Q: What does PBEsol give for scandium aluminate (ScAlO3) in R32 (-1% uniaxial strain along [0001])?
A: The calculated band-gap energy is 4.32 eV.

Q: What does PBEsol give for C2 Nb1 Si1 in R3m (+6.75% shear strain between [1-100] and [11-20])?
A: The N(E) within ~0.2 eV of E_F is 0.468 states/eV per atom and the average v_F is 3.367 10⁵ m/s.

Task: estimate the PBE result for Ga2 Nd1 Ni3 in P-62m.
Answer: formation enthalpy -0.52 eV/atom

Q: What does PBE+D4 give for alumina (Al2O3) in R3m (+1.2% uniaxial strain along [0001])?
A: The effective mass of electrons is 0.36 mₑ.

Task: estimate the LAK result for In1 O3 V1 in R3c (-3.6% uniaxial strain along [0001]).
Answer: net magnetic moment μ 0.40 Bohr magnetons per atom

Task: estimate the MACE-MPA-0 (machine-learned potential) result for Li1 Mn4 Na1 S8 in F-43m.
Answer: minimum optical phonon frequency ω_min at the Γ point (imaginary modes negative) 107.3 cm⁻¹

Q: What does HSE06 give for Ba3Zr2TiO9 in P4/mmm (+0.5% uniaxial strain along [110])?
A: The calculated E_g (direct) is 3.433 eV.

Q: What does PBE+U give for manganese(II) oxide (MnO) in I-4m2 (+0.75% biaxial strain in the (001) plane)?
A: The net magnetic moment μ is 0.00 Bohr magnetons per atom.

Task: estimate the rSCAN result for YSc2N3 in P-3m1.
Answer: directionally averaged hole effective mass (harmonic mean) 0.360 mₑ

Q: What does SCAN give for Ba1 O9 Sn3 Sr2 in P4/mmm (remark: doubtful: it includes the strain energy of another functional's geometry)?
A: The formation enthalpy is -2.49 eV/atom.

Q: What does LDA (VWN) give for Mg1 O4 Zn3 in Pmm2 (+1.6% uniaxial strain along [100])?
A: The calculated E_g (direct) is 1.152 eV.
Experimentally, Mg1 O4 Zn3 (alloy, P63mc) has a band gap of 3.83 eV (film, optical absorption).

Task: estimate the mBJ result for Ge1 Mg1 N4 Si1 Sn1 in Cm (+1% biaxial strain in the (001) plane) (remark: doubtful).
Answer: directionally averaged hole effective mass (harmonic mean) 0.739 mₑ

Task: estimate the PBEsol result for Hf1 N1 Ti1 in Cmmm (-3% uniaxial strain along [010]).
Answer: longest N–X distance (X = first-shell neighbor) 2.179 Å and mean lateral strain ε_lat 0.733 %

Task: estimate the r2SCAN result for Al2 Cs2 O7 V2 in Cm.
Answer: largest atomic spin magnetic moment 1.360 μB

Q: What does r2SCAN give for Al1 Ga3 P4 in P3m1 (on the lattice of Ga3AlAs4)?
A: The minimum optical phonon frequency ω_min at the Γ point (imaginary modes negative) is 74.89 cm⁻¹.

Task: estimate the PET-MAD-S 1.6 (machine-learned potential) result for WC-type vanadium nitride.
Answer: elastic stiffness constant C44 240.8 GPa, ν (Hill average) 0.163, longitudinal acoustic velocity (polycrystalline average) 10.11 km s⁻¹, transverse acoustic velocity v_T in polycrystalline form 6.414 km s⁻¹ and Debye temperature Θ_D from the average sound velocity 1027 K
Experiment gives VN (B1, Fm-3m) a Debye temperature of 420 K (calorimetric, computed per mole of metal atoms, not per mole of all atoms, low-temperature specific heat). Experiment gives VN (Fm-3m) a Poisson's ratio of 0.256 (film, VRH average of measured elastic constants).

Task: estimate the r2SCAN result for cadmium indium sulfide (CdIn2S4) in Ama2.
Answer: configurational energy (I-4 ordering taken as zero) 20.30 meV atom⁻¹

Task: estimate the PBE0@PBE result for PbCdS2 in P3m1 (at 2 GPa).
Answer: calculated band-gap energy 2.35 eV

Q: What does PBEsol give for AlGaB2P4 in P-42m?
A: The atomic volume is 15.6 Å³/atom.

Task: estimate the PBEsol result for VNbO4 in Cmmm (+2% biaxial strain in the (010) plane).
Answer: longest V–X distance (X = first-shell neighbor) 2.003 Å and relative change in the (010) interplanar spacing -0.923 %

Task: estimate the MACE-MPA-0 (machine-learned potential) result for I1 O4 P1 Y4 in C2/m.
Answer: atomic volume 18.7 Å³/atom

Q: What does PBEsol give for TlAu3NI in P3m1 (on the lattice of CsAu3NI)?
A: The calculated E_g (direct) is 1.064 eV.

Q: What does PET-OMat-S (machine-learned potential) give for Ag5 Ni1 Sn2 in Pmm2 (-1% uniaxial strain along [100])?
A: The atomic volume is 18.3 Å³/atom.

Task: estimate the PBE result for Na2Li3F5 in I4/mmm (+1.5% biaxial strain in the (001) plane).
Answer: atomic volume 10.8 Å³/atom